DFT results

Al<sub>2</sub>NP in P3m1, No. 156, (11-20) slab, 10.5 Å film by PBE+D3(BJ) => calculated band gap 0.98 eV
GaAl<sub>2</sub>, (001) film, about 9 Å thick ({111} on the underlying cubic axes) by PW91 => calculated band gap 0.00 eV
chalcopyrite copper gallium diselenide, (110) slab, 8.0 Å film by GGA-PBEsol => calculated band gap 0.97 eV [experiment: bulk CuGaSe2 (chalcopyrite, I-42d): band gap 1.68 eV (300 K)]
stishovite (silica), (100) slab, 10.6 Å film by HSE06@PBE => calculated band gap 6.55 eV [experiment: bulk SiO2 (P42/mnm): optical gap 8.75 eV (single crystal, 290 K, optical absorption threshold)]
SnGe<sub>2</sub>Sb<sub>6</sub>Te<sub>12</sub>, sheet by HSE06@PBE => calculated band gap 1.04 eV
ZrN in Immm by GGA-PBE => calculated band gap 0.00 eV [experiment: ZrN (phase not stated): band gap 0 eV (metallic, no gap)]
Na<sub>2</sub>AgAs in Cmcm, No. 63 by HSE06@PBE => calculated band gap 1.23 eV
ordered SnS<sub>1.5</sub>Se<sub>0.5</sub> in Cm, No. 8 by HSE06@PBE => calculated band gap 1.79 eV
SnGeBi<sub>4</sub>Te<sub>8</sub> in C2/m, No. 12, sheet, 1 layer by LDA => calculated band gap 0.66 eV
ordered In<sub>0.5</sub>Ga<sub>0.5</sub>Sb in P3m1, No. 156, (11-20) slab, 6.7 Å film by GGA-PBEsol => calculated band gap 0.48 eV [experiment: bulk In0.5Ga0.5Sb (alloy, F-43m): band gap 0.43 eV]
PbSb2O6 in P-31m by LDA => calculated band gap 1.86 eV [experiment: band gap 3.54 eV (powder, UV-vis diffuse reflectance)]
ScHf<sub>3</sub>, (0001) film, about 10 Å thick, with Cd for the outermost Hf by GGA-PBEsol => calculated band gap 0.00 eV
chalcopyrite-type zinc tin antimonide, (110) slab, 6.7 Å film by HSE06 => calculated band gap 0.28 eV [experiment: bulk ZnSnSb2 (I-42d): band gap 0.4 eV]
TiBr2Cl2 in P2 by HSE06 => calculated band gap 2.83 eV
Ta<sub>2</sub>NbSb in Ama2, No. 40 by LAK => calculated band gap 0.00 eV
orthorhombic LaTiO3 in Pnma, (001) surface, 8.3 Å film by GGA-PBEsol => calculated band gap 0.00 eV [experiment: bulk LaTiO3 (orthorhombic perovskite, Pbnm, Pnma): band gap 0.2 eV]